DFT results

crystal; space group; system; experiment; method; remark; result
monoclinic potassium dichloroargentate; #8; -; -; DFT (PBEsol); -; volume per atom 31.8 Å3/atom
trigonal SnGeO4; #150; at 1 GPa; -; DFT (PBEsol); -; average electron effective mass 0.41 m0
tetragonal CaSrZr2O6; #123; -; -; DFT (PBEsol); doubtful; orientationally averaged effective hole mass (harmonic average) 1.242 m0
monoclinic ScBAs2; #8; -1.5% biaxial strain in the (001) plane; -; DFT (PBE); -; first-shell Sc bond distance (max.) 3.395 Å
orthorhombic ZrTi3V2N6; #25; -; -; MACE-MPA-0 (machine-learned potential); -; formation energy -1.48 eV atom⁻¹
L12 FePd3; #221; -; C11 = 206 GPa (L12 ordered (Cu3Au type), 80 K); DFT (PBEsol); -; "N(E) within ~0.2 eV of E_F 0.945 states/eV per atom; mean Fermi speed 2.936 10⁵ m/s; degree of spin polarisation around E_F -47.71 %; G_H 78.07 GPa; Young's modulus (Voigt–Reuss–Hill average) 207.2 GPa; C11 263.4 GPa"
trigonal ZrTiTe4; #164; -; -; MACE-MPA-0 (machine-learned potential); doubtful: it includes the strain energy of another functional's geometry; formation energy -0.78 eV atom⁻¹
trigonal Cd6S3SeTe2; #156; -; -; Stillinger-Weber (force field); -; lowest ω_opt(Γ) (< 0 if imaginary) 33.60 cm^-1